Computed values

According to PBE, BIn<sub>2</sub>LaO<sub>6</sub> (space group R32, rhombohedral) (fixed LaGa<sub>2</sub>BO<sub>6</sub> cell) (remark: doubtful) has a hole eff. mass (directional harmonic avg.) of 1.410 mₑ.

At the HSE06@PBE level, Al<sub>4</sub>As<sub>2</sub>PSb (space group Pm, monoclinic) (under uniaxial strain of +0.75% in the [001] direction) shows a computed minimum direct band gap of 1.313 eV.

According to PBEsol, Nb<sub>4</sub>Co<sub>7</sub>Ge<sub>6</sub> (niobium cobalt germanide) (space group Im-3m, cubic) (fixed Zr<sub>4</sub>Co<sub>7</sub>Ge<sub>6</sub> cell) has an electronic DOS in a window of about ±0.4 eV centered on the Fermi energy of 0.892 states/eV per atom, a spin polarisation near the Fermi level of 12.38 % and a maximum site-projected spin moment of 0.629 μB.

At the r²SCAN level, Ta3V3C2N (space group P3) shows a formation energy of -0.74 eV/atom.

At the PBE level, CCl<sub>2</sub>P<sub>2</sub>Sr<sub>2</sub> (space group C2/m, monoclinic) ((001) biaxial strain, ε = -1%) shows an atomic volume of 27.4 Å³ per atom.

According to PBEsol, GeSi3 (space group P3m1) has a lowest zone-centre optic mode frequency (negative when imaginary) of 65.52 cm-1.

At the AM05 level, tantalum(V) oxide (space group Pmm2, orthorhombic) (remark: doubtful: it includes the strain energy of another functional's geometry) shows a formation energy of -2.74 eV/atom. Experiment gives Ta2O5 (phase not stated) a formation enthalpy of -2091.6 kJ/mol, or -3.0969 eV/atom (298 K).

At the vdW-DF level, NaLiBi<sub>2</sub>O<sub>6</sub> (sodium lithium bismuth oxide) (space group R3, rhombohedral) shows a computed VBM–CBM gap of 0.63 eV.

According to PBEsol, indium monobismuthide (space group P4/nmm, tetragonal) has an atomic volume of 29.2 Å³ per atom. When it is measured, the volume is 29.88 Å³/atom (diffraction).

At the PBE level, orthorhombic tridymite (SiO2) (space group C2221) shows a cell length a of 5.042 Å, a lattice parameter b of 8.898 Å, a cell parameter along the c axis of 8.397 Å, a ρ of 2.119 g/cm3, an average nearest-neighbor distance of 1.620 Å and a shortest interatomic distance involving Si of 1.616 Å. In the lab, it shows a = 5.034, b = 8.755, c = 8.212 Å (diffraction, on the paper's own axes) and a density of 2.26 g/cm³ (α-tridymite).

At the PBEsol+D3(BJ) level, NaLiTe<sub>2</sub> (sodium lithium telluride) (space group P6<sub>3</sub>/mmc, hexagonal) ((0001) biaxial strain, ε = +1.5%) shows an electronic DOS in a window of about ±0.2 eV centered on the Fermi energy of 0.050 states/eV per atom.

According to PBEsol, fcc copper has an electronic DOS in a window of about ±0.2 eV centered on the Fermi energy of 0.297 states/eV per atom and a Fermi velocity averaged over the Fermi surface of 10.96 10⁵ m/s.

According to MACE-MPA-0 (machine-learned potential), Pt<sub>2</sub>NiCu<sub>3</sub> intermetallic (space group P-3m1, trigonal) has a G<sub>Hill</sub> of 69.51 GPa, an E<sub>VRH</sub> of 184.5 GPa, an elastic stiffness coefficient c<sub>11</sub> of 306.5 GPa, an elastic stiffness coefficient c<sub>12</sub> of 138.1 GPa, an elastic stiffness coefficient c<sub>13</sub> of 112.5 GPa and an elastic stiffness coefficient c<sub>33</sub> of 270.1 GPa.

At the revTPSS level, Ba<sub>2</sub>BiTaO<sub>6</sub> (barium bismuth tantalum oxide) (space group P4/mmm, tetragonal) (remark: doubtful: it includes the strain energy of another functional's geometry) shows a formation energy of -2.43 eV/atom.

According to LDA, Cd2Hg2S3Se (space group P3m1) (remark: doubtful: the gap is so narrow that the bands may be crossed or inverted) has a computed VBM–CBM gap of 0.10 eV.

At the PBEsol level, Na<sub>2</sub>CoGaO<sub>4</sub> (sodium cobalt gallium oxide) (space group C2/m, monoclinic) (under uniaxial strain of +0.8% in the [010] direction) shows an E<sub>strain</sub> of 0.538 meV per atom and an applied uniaxial stress (σ > 0 for tension) of 2.234 GPa.